PET-OMAD-S (machine-learned potential) gives zinc-blende Si₀.₅Ge₀.₅ (-2.25% biaxial strain in the (001) plane, other dimensions held) (remark: without LO-TO splitting) a top optical phonon of 426 cm⁻¹. Experimentally, Si0.5Ge0.5 (diamond-type random alloy, Fd-3m) has a highest zone-centre phonon of 490 cm⁻¹ (film, 300 K, Raman scattering).
DFT-PBEsol gives SbSe₃ (P4/mmm) (+3.6% shear strain between [001] and [100]) (remark: without LO-TO splitting) a top optical phonon of 119 cm⁻¹.
PET-OMat-S (machine-learned potential) gives KLaO₂ (R-3m) (on the lattice of KGdO2) (remark: without LO-TO splitting) a top optical phonon of 451 cm⁻¹.
SevenNet-0 (machine-learned potential) gives NaPt₃Al (P6/mmm) (remark: without LO-TO splitting) a top optical phonon of 386 cm⁻¹.
PET-OMat-S (machine-learned potential) gives RuMoN2 (P3m1) (remark: without LO-TO splitting) a top optical phonon of 624 cm⁻¹.
MACE-MPA-0 (machine-learned potential) gives Al₂PN (P-4m2) (remark: without LO-TO splitting) a top optical phonon of 532 cm⁻¹.
DFT-PBE predicts that a 2D sheet of GeSSe (+3% biaxial strain in its plane) (remark: without LO-TO splitting) has a top optical phonon of 343 cm⁻¹.
GFN1-xTB (tight binding) predicts that ordered AlAs₀.₇₅Sb₀.₂₅ (Pmm2) (-2.4% biaxial strain in the (100) plane, other dimensions held) (remark: without LO-TO splitting) has a top optical phonon of 397 cm⁻¹.
DFT-PBEsol predicts that HfSnO4 (I41/amd) (remark: without LO-TO splitting) has a top optical phonon of 838 cm⁻¹.
PET-OMat-S (machine-learned potential) predicts that Ni₂AuSn (P4/mmm) (remark: without LO-TO splitting) has a top optical phonon of 207 cm⁻¹.
DFT-PBEsol gives cubic CsPbBr₃ (Pm-3m) (remark: without LO-TO splitting) a top optical phonon of 92 cm⁻¹.
MACE-MPA-0 (machine-learned potential) predicts that D019 Ti₃Al (-2.25% biaxial strain in the (0001) plane) (remark: without LO-TO splitting) has a top optical phonon of 284 cm⁻¹.